Mg12Pt60O (C2), ISPIN = 1 by r2SCAN → V/N 15.2 Å^3/atom
LaMg4Al2 (P42/mnm) by r2SCAN → net magnetization 0.00 μ_B/atom
Bi7TaSi8O28 (P1) by r2SCAN → formation energy per atom -2.31 eV per atom
Ca3GaN3 (P63/m) by an optimally tuned hybrid with spin-orbit coupling → computed VBM–CBM gap 1.99 eV
K2HgSnS4 (I-42m) by r2SCAN+rVV10 → K0 29 GPa
Bi4O7 (P-1) by HSE06 → computed VBM–CBM gap 2.40 eV; vs experiment: band gap 1.82 eV (powder, UV-vis diffuse reflectance)
HfAu3 (Pmmn) by r2SCAN → V/N 17.9 Å^3/atom
V2Se (P4/nmm) by r2SCAN+rVV10 → formation energy per atom -0.54 eV per atom
fcc platinum by r2SCAN+rVV10 → K0 286 GPa; vs experiment: bulk modulus 279 GPa
Ca2CrTaO6 (P21/c) by r2SCAN+U → net magnetization 0.00 μ_B/atom
Al8C32PN15H32Br24 (P1) by HSE06 → computed VBM–CBM gap 3.35 eV
full-Heusler Na2TlSb by r2SCAN+rVV10 → calculated density 5.89 g/cm3, decomposition energy (negative if stable) 10 meV per atom, cohesive energy 2.26 eV per atom